{"compound": "Ba4Mg", "space_group": "I4/mmm", "method": "r²SCAN+rVV10", "mean atomic volume [Å3/atom]": 55.1}
{"compound": "LiNi3O4", "space_group": "C2/m", "method": "r²SCAN+U", "mean atomic volume [Å3/atom]": 8.8}
{"compound": "Bi2O2Se", "space_group": "I4/mmm", "method": "HSE06", "mean atomic volume [Å3/atom]": 18.4, "measured": "volume = 18.49 Å³/atom (diffraction)"}
{"compound": "AlBN2", "space_group": "Pmc21", "method": "HSE06", "mean atomic volume [Å3/atom]": 8.0}
{"compound": "La3Sn4", "space_group": "Cmcm", "method": "r2SCAN", "mean atomic volume [Å3/atom]": 31.3}
{"compound": "Y2CH", "space_group": "R-3m", "method": "r2SCAN", "mean atomic volume [Å3/atom]": 16.2}
{"compound": "Ta2GaC MAX phase", "space_group": "P63/mmc", "method": "r2SCAN", "mean atomic volume [Å3/atom]": 14.2}
{"compound": "HgGa4As4Se", "space_group": "R3m", "method": "HSE06", "mean atomic volume [Å3/atom]": 24.0}
{"compound": "GaAlTe3", "space_group": "Cc", "method": "r²SCAN+rVV10", "mean atomic volume [Å3/atom]": 31.4}
{"compound": "antiperovskite Ba3SnO", "space_group": "Pm-3m", "method": "r2SCAN", "mean atomic volume [Å3/atom]": 32.7, "measured": "volume = 32.34 Å³/atom (diffraction)"}
{"compound": "Mg3Pd4Au", "space_group": "Cmmm", "method": "r2SCAN", "mean atomic volume [Å3/atom]": 15.7}
{"compound": "PtGe2", "space_group": "Pnnm", "method": "PBEsol", "mean atomic volume [Å3/atom]": 17.4, "measured": "volume = 17.39 Å³/atom (diffraction)"}
{"compound": "Fe4OF6", "space_group": "C2/c", "method": "r²SCAN+U", "mean atomic volume [Å3/atom]": 11.5}
{"compound": "Ca2NiAl4Ge2", "space_group": "I4/mmm", "method": "r2SCAN", "mean atomic volume [Å3/atom]": 18.9}
{"compound": "CrCoGe", "space_group": "P63/mmc", "method": "r2SCAN", "mean atomic volume [Å3/atom]": 12.5, "measured": "volume = 12.43 Å³/atom (300 K, diffraction)"}
{"compound": "karrooite (MgTi2O5)", "space_group": "Cmcm", "method": "HSE06", "mean atomic volume [Å3/atom]": 11.3, "measured": "volume = 11.37 Å³/atom (diffraction)"}